Task: estimate the HSE06 result for the (10-10) surface of YPd2ZnGa2 in P-3m1 (11.0 Å film) (remark: doubtful: it includes the strain energy of another functional's geometry).
Answer: surface energy 1.51 J/m2

Task: estimate the WC result for a Hg atom occupying a Zn lattice site (Hg(Zn)) (site 2 of 2) in Zn₃Ta₂O₈ in C2/c, no. 15 (1 in every 6 substituted).
Answer: computed maximum bandgap in the neighbourhood of the Fermi energy 3.013 eV and computed E_LUMO − E_HOMO 3.013 eV
Experiment gives undoped Zn3Ta2O8 (C2/c) a band gap of 4.5 eV (powder, UV-Vis diffuse reflectance).

Task: estimate the r2SCAN+D4 result for MgCd₄Se₅ in Cm, no. 8.
Answer: directionally averaged hole effective mass (harmonic mean) 0.344 mₑ

Task: estimate the TM result for CrB-type ZrSi (remark: doubtful: it includes the strain energy of another functional's geometry).
Answer: formation enthalpy -1.10 eV/atom
Measurements on ZrSi (B27, Pnma) find a formation enthalpy of -35.3 kcal/mol (298 K).

Task: estimate the PBEsol result for La3RuIn in P63/mmc.
Answer: cell volume per atom 28.6 Å³/atom

Task: estimate the rSCAN result for a neutral N interstitial in Ti3TaAl2N2 in P3m1 (32-atom cell).
Answer: D(E) averaged from about 0.4 eV below to about 0.4 eV above E_F 0.401 states/eV per atom

Q: What does PBEsol give for a Mn atom occupying a Fe lattice site (Mn(Fe)) in NaLa₂FeO₆ in R-3, no. 148 (1 in every 4 substituted)?
A: The total spin magnetic moment of the cell is 11 μ_B and the largest single-site spin moment (m_max) is 2.260 μ_B.

Q: What does rMS-RPBEl give for a S atom occupying a P lattice site (S(P)) in AsP in R-3m, no. 166 (1 in every 26 substituted)?
A: The D(E) averaged from about 0.4 eV below to about 0.4 eV above E_F is 0.176 states/eV per atom.

Task: estimate the OFR2 result for Hf6C5O in C2/m.
Answer: D(E) averaged from about 0.4 eV below to about 0.4 eV above E_F 0.195 states/eV per atom

Q: What does PBEsol give for NaAgCdSe2 in P3m1 (remark: without LO-TO splitting)?
A: The highest optical phonon frequency at Γ is 171 cm⁻¹.

Q: What does TM give for a neutral Ag-on-Pd antisite in PdAg in P-6m2 (36-atom cell, Pd-rich) (remark: doubtful: it includes the strain energy of another functional's geometry)?
A: The E_f is 0.06 eV.

Q: What does PET-OMat-S (machine-learned potential) give for NbNi₃ in P6₃/mmc, no. 194?
A: The shear modulus (VRH average) is 82.94 GPa, the polycrystalline Young's modulus (Hill) is 220.4 GPa, the elastic stiffness c11 is 342.9 GPa, the elastic stiffness c12 is 166.7 GPa, the elastic stiffness c13 is 140.0 GPa and the elastic stiffness c33 is 348.3 GPa.

Task: estimate the PET-OMat-S (machine-learned potential) result for MgNi₅AsP in C2/c, no. 15.
Answer: cell volume per atom 13.0 Å³/atom

Task: estimate the LDA result for Hf₃ZrRh₂ in P4/mmm, no. 123.
Answer: computed electronic band gap 0.00 eV

Task: estimate the LDA (VWN) result for a (0 0 1)-oriented surface of Y₂Zr₂N₃ in C2/m, no. 12 (16.6 Å thick).
Answer: D(E) averaged from about 0.2 eV below to about 0.2 eV above E_F 0.573 states/eV per atom

Q: What does HSE06 give for In3AsS2 in Immm?
A: The D(E) averaged from about 0.4 eV below to about 0.4 eV above E_F is 0.217 states/eV per atom.

Q: What does r2SCAN give for a (0 1 0)-oriented surface of Au₄Sn₂Bi₃ in C2/m, no. 12 (4.2 Å thick)?
A: The surface energy is 0.38 J/m2.

Task: estimate the r2SCAN+SOC result for a (3 1 1)-oriented surface of fcc Ir (13.9 Å thick) (remark: doubtful: it includes the strain energy of another functional's geometry).
Answer: surface energy 3.11 J/m2

Q: What does MVS give for a neutral Sc-site vacancy (V(Sc)) (site 1 of 3) in Sc₅CuZn₄ in P4/mmm, no. 123 (supercell of 40 atoms)?
A: The D(E) averaged from about 0.4 eV below to about 0.4 eV above E_F is 0.698 states/eV per atom.

Task: estimate the PET-OMat-S (machine-learned potential) result for a Ge atom occupying a Co lattice site (Ge(Co)) in β-CoGa (1 in every 16 substituted).
Answer: substitution energy E_sub 2.58 eV

Q: What does PBEsol give for a (1 0 0)-oriented surface of CsBi₂F₇ in Cmmm, no. 65 (10.9 Å thick)?
A: The electron affinity (EA) is 3.02 eV.

Q: What does HSE06+D3(BJ) give for TaW₂S₄Se₂ in Cm, no. 8 (remark: doubtful: it includes the strain energy of another functional's geometry)?
A: The formation enthalpy is -0.95 eV/atom.

Q: What does r2SCAN give for Ag substituting for Zr in ZrTe in P-6m2 (1 in 18)?
A: The a-axis length is 3.822 Å, the cell length c is 3.869 Å, the mean dopant-site bond length (CN = 6) is 2.978 Å and the lattice volume change on a per-atom basis is 0.880 %.

Q: What does vdW-DF give for a (1 1 0)-oriented surface of ZrNiGe half-Heusler (8.2 Å thick)?
A: The ionization potential is 3.45 eV.

Task: estimate the HSE06 result for La₃CuAl₃Si₂ in P-62m, no. 189.
Answer: D(E) averaged from about 0.4 eV below to about 0.4 eV above E_F 0.355 states/eV per atom

Q: What does SG4 give for NbNi₂ in P6₃/mmc, no. 194?
A: The D(E) averaged from about 0.4 eV below to about 0.4 eV above E_F is 1.362 states/eV per atom.

Task: estimate the PET-OMat-S (machine-learned potential) result for Ti₂HgBr₄ in C2/m, no. 12 (remark: doubtful: it relaxed to a cell whose proportions differ from the given one's by over 8%).
Answer: formation enthalpy -1.09 eV/atom

Q: What does MS0 give for a neutral P-site vacancy (V(P)) in BaSrPBr in R3m, no. 160 (supercell of 28 atoms) (remark: doubtful)?
A: The total spin magnetic moment of the cell is 0.013 μ_B and the largest single-site spin moment (m_max) is 0.005 μ_B.

Q: What does r2SCAN+SOC give for a neutral Al-on-Pt antisite (Al(Pt)) in TiPtCuAl in F-43m, no. 216 (supercell of 32 atoms)?
A: The D(E) averaged from about 0.4 eV below to about 0.4 eV above E_F is 0.401 states/eV per atom.

Q: What does r2SCAN give for ThCr2Si2-type RbCo₂Se₂?
A: The formation enthalpy is -0.61 eV/atom.

Q: What does r2SCAN give for Ta₃NbO₁₀ in Pm, no. 6?
A: The mixing energy relative to Ta₂O₅ and Nb₂O₅ in the Pbam structure is 0.723 meV per atom.

Task: estimate the optB88-vdW result for Ca substituting for Lu in LiLuPdGe in F-43m (1 in 8) (remark: doubtful: it includes the strain energy of another functional's geometry).
Answer: substitution energy E_sub 0.30 eV